Calculated properties

Crystal  Space group  System  Theory  Remark  Calculated electronic band gap [eV]  observed
Zr<sub>2</sub>N<sub>2</sub>Te  No. 194  (11-20) surface, 7.3 Å film  HSE  -  1.42  -
Cs<sub>2</sub>PoI<sub>6</sub>  No. 225  (111) surface, 13.5 Å film  HSEsol  -  2.56  -
Ca2LaRh  Cmcm  (110) surface, 11.2 Å film  HSE  -  0.00  -
Ti<sub>3</sub>Zn<sub>2</sub>Ga  No. 123  (110) surface, 7.9 Å film  HSE  -  0.00  -
BaCuPS<sub>4</sub>  No. 82  (100) surface, 6.8 Å film  GGA-PBEsol  -  2.30  -
Au<sub>3</sub>GeSb  No. 2  (010) surface, 12.4 Å film  HSE  -  0.00  -
ordered In<sub>0.2</sub>Al<sub>0.8</sub>P<sub>0.8</sub>As<sub>0.2</sub>  No. 160  (11-20) surface, 7.9 Å film  GGA-PBEsol  -  1.25  -
ordered InP<sub>0.4</sub>As<sub>0.6</sub>  No. 119  (100) surface, 6.4 Å film  HISS  -  1.23  InP0.4As0.6 (alloy, F-43m): band gap 0.79 eV (film, 77 K, photoluminescence)
Mg<sub>2</sub>Er Laves phase  -  -  r²SCAN  -  0.00  -
VWGe<sub>4</sub>  No. 123  (110) surface, 6.9 Å film  HSE  -  0.00  -
ScRhCuAl  No. 216  -  HSE  -  0.00  -
ordered Sc<sub>0.5</sub>In<sub>0.25</sub>Al<sub>0.25</sub>N  No. 123  (110) surface, 11.1 Å film  GGA-PBEsol  -  0.49  -
CdZnS2  Pmn21  (110) surface, 6.8 Å film  N12-SX  -  3.04  -
Zr<sub>4</sub>VN<sub>4</sub>  No. 87  (101) surface, 7.6 Å film  rev-vdW-DF2  -  0.00  -
Sc<sub>6</sub>S<sub>5</sub>  No. 12  (110) surface, 5.2 Å film  HSE  -  0.00  -
KCl<sub>3</sub>  No. 2  (001) surface, 7.6 Å film  GW (G₀W₀@r²SCAN)  -  6.94  -
HgGeSe  No. 31  (100) surface, 11.6 Å film  HSE  -  0.52  -
Sc3Zr2Co2  -  (001) film, about 15 Å thick (on the ordered crystal's own axes), with Lu for the outermost Sc  HSE  -  0.00  -
LaCO  No. 12  (010) surface, 5.9 Å film  HSE06+D3(BJ)  -  4.04  -
Ga<sub>4</sub>NP<sub>2</sub>As  No. 8  (010) surface, 3.7 Å film  HSE  -  3.09  -
Au<sub>2</sub>InSn  -  (11-20) film, about 8 Å thick (on the ordered crystal's own axes), with Bi for the outermost In  HSE03  -  0.00  -
Cs<sub>2</sub>Li<sub>2</sub>TiSe<sub>4</sub>  No. 21  -  GGA-PBEsol  -  1.86  -
PtNi2Sn4  R-3m  (0001) surface, 8.9 Å film  HSE  -  0.00  -
Pd<sub>7</sub>CuAs<sub>2</sub>  No. 139  (100) surface, 5.9 Å film  HSEsol  -  0.00  -
Ru<sub>2</sub>TaNbC<sub>3</sub>  No. 2  -  HSE  -  0.00  -
GaF<sub>3</sub>  No. 167  (10-10) surface, 4.3 Å film  HISS  doubtful: the cells may differ in a second way, such as a distortion that only some of them made, so their differences needn't come from the stated change  8.37  bulk GaF3 (R-3c): band gap 9.8 eV
Y<sub>2</sub>ScAlO<sub>6</sub>  No. 148  -  HSE  -  6.09  -
ordered Sr<sub>0.5</sub>Ca<sub>0.5</sub>CuAs  No. 164  (11-20) surface, 4.2 Å film  GGA-PBEsol  -  0.82  -
Fe<sub>5</sub>CoRh<sub>2</sub>  No. 139  -  PBEsol+DMFT  -  0.00  -
Ti<sub>5</sub>Mn<sub>4</sub>Co  No. 123  -  BLYP  -  0.00  -
TaW<sub>2</sub>Mo  No. 225  (110) surface, 4.5 Å film  HSE  -  0.00  -
AgS2  Pa-3  (001) surface, 15.3 Å film  vdW-DF-cx  -  0.00  -